Simulation summary

According to PBE, PbSi₂ [Cm] has a calculated VBM–CBM gap of 0.00 eV.
At the PBE level, GeSi₂N₄ [Pm] (+3% (001) biaxial strain, out-of-plane dimension fixed) shows a calculated VBM–CBM gap of 3.10 eV.
According to HSE06@PBE, Mg₂ZnO₃ [P3̄m1] (+1% (112̄0) biaxial strain, out-of-plane dimension fixed) has a calculated VBM–CBM gap of 4.77 eV.
According to PBE0@PBE, Ga₃AlSbPAs₂ [Pm] (+0.75% biaxial strain parallel to (001)) has a calculated VBM–CBM gap of 1.76 eV.
At the HSE06@PBE level, GaAlAsSb [R3m] shows a calculated VBM–CBM gap of 0.82 eV.
At the HSE06 level, ordered Ge₀.₁₂₅Si₀.₈₇₅ [Pmm2] shows a calculated VBM–CBM gap of 1.10 eV.
According to PBE, NbMnCoGa [F4̄3m] has a calculated VBM–CBM gap of 0.00 eV.
According to PBEsol, SnGe [F222] (-3.6% biaxial strain in the (100) plane, other dimensions held) has a calculated VBM–CBM gap of 0.00 eV.
At the rev-vdW-DF2 level, Si₃C₂ [R3m] (in the Ge₃C₂ lattice) shows a calculated VBM–CBM gap of 0.00 eV.
According to LAK, WTeO6 [P4/mmm] (at 3 GPa) has a calculated VBM–CBM gap of 0.32 eV.
According to PBE0+D3(BJ), LaScAl₂O₆ [P2₁/c] has a calculated VBM–CBM gap of 5.91 eV.
At the HSE06 level, ScAlIn₂N₄ [P2/m] (+2% biaxial strain parallel to (001)) shows a calculated VBM–CBM gap of 1.65 eV.
At the PBE level, BaSrSnZrO₆ [Pmmm] shows a calculated VBM–CBM gap of 3.46 eV.
At the HSEsol level, TiO₂ (titanium dioxide) [P4₂/nmc] (in the HfO₂ lattice) shows a calculated VBM–CBM gap of 3.17 eV. When unstrained TiO2 (phase not stated) is measured, the band gap is 3.2 eV.
According to HSE06@PBE, greenockite (cadmium sulfide) (sheared by +4.5% between the [0001] and [11̄00] axes) has a calculated VBM–CBM gap of 2.06 eV. In experiments on unstrained CdS (P63mc), the band gap is 2.4 eV (bulk).
According to HSE06@PBE, chalcopyrite zinc silicon arsenide has a calculated VBM–CBM gap of 1.76 eV. In experiments on it, the band gap is 1.7 eV.